* AlNiY (space group P-62m): PBE lattice constant a 6.955 Å, lattice constant c 3.929 Å [lab value: a = 7.04, c = 3.84 Å (ZrNiAl type)]
* B1 hafnium carbide: HSE06+D3 formation energy -1.11 eV per atom [lab value: formation enthalpy -230.3 kJ/mol (B1, 298 K)]
* CsCl-type LaMg: optB88-vdW volume 30.7 Å³ per atom [lab value: volume 31.17 Å³/atom (diffraction)]
* strontium aluminate (space group P21), r2SCAN-optimized structure: HISS calculated band gap 6.89 eV [lab value: band gap 6.5 eV]
* C14 Laves phase Fe2Nb: BLYP volume 13.6 Å³ per atom
* AuCu3-type In3Tm: PBEsol volume 23.3 Å³ per atom [lab value: volume 23.53 Å³/atom (diffraction)]
* Ba4Cl2Ge3S9 (space group P63): r²SCAN+D3 calculated least direct gap 3.14 eV [lab value: band gap 2.91 eV (hexagonal)]
* red bronze KMo3O9 (space group C2/m): PBE0 lattice constant a 15.243 Å, lattice constant b 7.630 Å, lattice constant c 6.398 Å, cell angle β 92.72 degrees
* pyrite-type osmium ditelluride: optB88-vdW volume 22.9 Å³ per atom [lab value: volume 21.81 Å³/atom (diffraction)]
* zinc-blende gallium antimonide: PBE+D3 bulk modulus 50 GPa [lab value: bulk modulus 56 GPa (zincblende)]
* marcasite-type ruthenium diarsenide (space group Pnnm): optB86b-vdW formation energy -0.38 eV per atom
* rock-salt manganese(II) oxide (space group Fm-3m): r²SCAN+U volume 11.0 Å³ per atom [lab value: volume 11.02 Å³/atom (diffraction)]
* Gd5Si3 (space group P63/mcm): rev-vdW-DF2 net magnetic moment 4.61 μB per atom
* CoPt3 (space group Pm-3m): r²SCAN0 elastic constant C33 318 GPa, elastic constant C44 132 GPa, elastic constant C66 132 GPa [lab value: C44 102 GPa (L12 ordered (Cu3Au type), single crystal, 300 K, inelastic neutron scattering)]
* B3Ba6BiS12 (space group P21/c), geometry: r2SCAN-rVV10: CAM-B3LYP calculated least direct gap 6.28 eV
* lead chlorophosphate (space group P63/m): HSE06, corrected for spin-orbit coupling formation energy -1.82 eV per atom